Computed values

According to WC, zinc-blende SiGe (space group F-43m) (+0.8% biaxial strain in the (110) plane) has an energy relative to the unstrained cell of 1.552 meV/atom and a mean in-plane stress, positive in tension of 1.453 GPa.
At the WC level, O3 Pb1 Sn1 (space group Amm2) (+2.25% biaxial strain in the (010) plane) shows a theoretical band gap of 0.45 eV. Measurements on unstrained O3 Pb1 Sn1 (Fd-3m) find a band gap of 2.8 eV (powder, UV-vis diffuse reflectance).
At the DFT-PBEsol level, zinc-blende ZnTe (+1.5% biaxial strain in the (110) plane) shows a lowest optical phonon at the zone centre (negative if imaginary) of 172.3 cm⁻¹.
According to DFT (LDA), Pb3 Y1 (space group Pm-3m) has a volume of 26.4 Å³ per atom. In the lab, it shows a volume of 27.89 Å³/atom (diffraction).
At the DFT-PBE level, K1 Ni4 Pb2 (space group I4/mcm) shows a net magnetic moment of 0.00 μB per atom.
According to DFT (r2SCAN), Cu1 Ga8 Y2 (space group P4/mmm) (+1% uniaxial strain along [100]) has a density of states within about 0.4 eV of the Fermi level of 0.349 states/eV per atom, an energy relative to the unstrained cell of 0.563 meV/atom and a uniaxial stress, positive in tension of 0.973 GPa.
According to MACE-MPA-0 (machine-learned potential), Br6 Cs2 Os1 (space group Fm-3m) has a volume of 37.4 Å³ per atom.
According to DFT-PBE, Nb2 O10 Ta1 V1 (space group P-4) (remark: doubtful) has a mean electron effective mass of 0.95 electron masses.
According to DFT-PBEsol, Mo1 N2 Ti1 (space group R3m) has a formation energy of -0.92 eV per atom.
At the DFT (r2SCAN) level, FeSi-type RuGe (at 2 GPa) shows a melting point of 1664 K. Measurements on RuGe (P213) at ambient pressure find a melting point of 1500 °C (approximate).
At the PET-OMAD-S (machine-learned potential) level, ordered Zn0.25Hg0.75S (space group Cm) (remark: without LO-TO splitting) shows a highest zone-center phonon frequency of 302 cm⁻¹.
According to DFT-PBEsol, ordered Hf1.5Zr1.5Al3C5 (space group P-3m1) (-2% uniaxial strain along [0001]) has a volume of 11.8 Å³ per atom.
According to PET-OMAD-S+D3(BJ) (machine-learned potential), Ga2AlPAs2 (space group I-4m2) has a volume of 21.2 Å³ per atom.
At the PET-MAD-S 1.6 (machine-learned potential) level, Al12 Nb1 Ta2 W1 (space group Pmmm) (at 10 GPa) shows a volume of 14.5 Å³ per atom.
At the DFT-PBE level, Hf1 O8 Si1 Zr2 (space group I-4) shows a lattice constant a of 4.983 Å, a lattice constant c of 10.52 Å, a density of 6.574 g/cm³, a mean distance to the nearest neighbour of 1.894 Å, a shortest distance from Hf to its first shell of neighbours of 2.026 Å and a longest distance from Hf to its first shell of neighbours of 2.026 Å.
According to PET-OMat-S (machine-learned potential), KLaPt2Sb2 (space group Pmm2) (-1.5% biaxial strain in the (001) plane) has a volume of 26.7 Å³ per atom.